## In3AlO6 (space group No. 8)
GGA-PBE results
remark: doubtful: it includes the strain energy of another functional's geometry
E_form: -1.7 eV/atom

## anatase hafnia (space group No. 141)
WC results
E_form: -3.5 eV/atom
experiment: HfO2 (phase not stated): formation enthalpy = -1094 kJ/mol

## Cu2InAlO4 (space group P2/m)
revPBE results
remark: doubtful: it includes the strain energy of another functional's geometry
E_form: -1.4 eV/atom

## ScPb2NbO6 (space group Pmm2)
LDA results
remark: doubtful: it includes the strain energy of another functional's geometry
E_form: -2.6 eV/atom

## AgInAsCl (space group No. 24)
GGA-PBEsol results
E_form: -0.2 eV/atom

## NaGa3Al (space group No. 191)
PET-MAD-S 1.6 (machine-learned potential) results
E_form: 0.0 eV/atom

## Ge3BrI5 (space group No. 156)
optB88-vdW results
E_form: -0.8 eV/atom

## Ta4MoN4Cl4 (space group No. 156)
LAK results
remark: doubtful: it includes the strain energy of another functional's geometry
E_form: -0.6 eV/atom

## Ti2AlC MAX phase (space group No. 194)
GGA-PBEsol results
E_form: -0.8 eV/atom

## PtAgCu2 (space group No. 160)
SevenNet-l3i5 (machine-learned potential) results
E_form: 0.0 eV/atom

## Ni3TlTe3 (space group No. 176)
GGA-PBEsol results
E_form: -0.2 eV/atom

## CdZnSi2O6 (space group No. 146)
GGA-PBE results
E_form: -2.0 eV/atom

## PbCdSSe (space group No. 187)
PET-OMAD-S+D3(BJ) (machine-learned potential) results
E_form: -0.3 eV/atom

## Pb2SnSe4 (space group No. 40)
AM05 results
E_form: -0.4 eV/atom

## SnV4Ge5 (space group No. 44)
LDA results
remark: doubtful: it includes the strain energy of another functional's geometry
E_form: 0.1 eV/atom

## scheelite-type barium molybdate (space group No. 88)
GGA-PBEsol results
E_form: -2.6 eV/atom
experiment: formation enthalpy = -373.8 kcal/mol, or -2.702 eV/atom (298 K)

## Mn2PBr (space group No. 160)
GGA-PBEsol results
remark: doubtful: it includes the strain energy of another functional's geometry
E_form: -0.1 eV/atom

## Hg4PbSiP4 (space group No. 38)
PET-OMAD-S (machine-learned potential) results
remark: doubtful: the cell's symmetry or starting geometry may have kept it from a lower structure
E_form: 0.2 eV/atom

## β-Si3N4 (space group P63/m), started as P63/m
PW91 results
E_form: -1.3 eV/atom
experiment: formation enthalpy = -828 kJ/mol (powder, 298.15 K, fluorine combustion calorimetry)

## SnReTeO8 (space group No. 156)
PBE+D3(BJ) results
E_form: -1.2 eV/atom

## LiCdF3 (space group No. 221)
GGA-PBE results
E_form: -2.1 eV/atom

## Sr2TiMoO6 (space group No. 87)
GGA-PBE results
E_form: -2.8 eV/atom

## Mg2ScPO2 (space group No. 139)
SevenNet-0 (machine-learned potential) results
E_form: -2.1 eV/atom

## BaSrHf2O6 (space group No. 123)
r²SCAN results
E_form: -3.7 eV/atom